First-principles data

## orthorhombic Zr$_3$HfS$_4$O$_4$ (No. 65)
MACE-MPA-0 (machine-learned potential) results
remark: without LO-TO splitting
highest-frequency Γ mode without LO–TO splitting: 620 1/cm

## monoclinic SnSi$_7$C$_8$ (No. 6), +6.75% [010]/[001] shear strain
DFT (PBE) results
remark: without LO-TO splitting
highest-frequency Γ mode without LO–TO splitting: 896 1/cm

## tetragonal Ti$_2$PbCaO$_6$ (No. 107)
DFT (PBE) results
remark: without LO-TO splitting
highest-frequency Γ mode without LO–TO splitting: 800 1/cm

## trigonal Zn$_2$STe (No. 156), -2.25% isotropic strain within the (11$\bar{2}$0) plane
DFT (LDA) results
remark: without LO-TO splitting
highest-frequency Γ mode without LO–TO splitting: 328 1/cm

## rocksalt CsF (No. 225), biaxially strained by +4.5% in the (001) plane, cell otherwise fixed
DFT (PBEsol) results
remark: without LO-TO splitting
highest-frequency Γ mode without LO–TO splitting: 118 1/cm
lab value: CsF (Fm-3m): highest zone-centre phonon 127 cm⁻¹ (film, far-infrared transmission)

## zincblende GaN (No. 216)
DFT (PBE) results
remark: without LO-TO splitting
highest-frequency Γ mode without LO–TO splitting: 513 1/cm
lab value: highest zone-centre phonon 552 cm⁻¹

## hexagonal Mo$_3$WS$_8$ (No. 187), biaxially strained by -2.4% in the (0001) plane, cell otherwise fixed
rVV10 results
remark: without LO-TO splitting
highest-frequency Γ mode without LO–TO splitting: 457 1/cm

## Ni5Au7AgSn3 (Amm2)
MACE-MPA-0 (machine-learned potential) results
remark: without LO-TO splitting
highest-frequency Γ mode without LO–TO splitting: 197 1/cm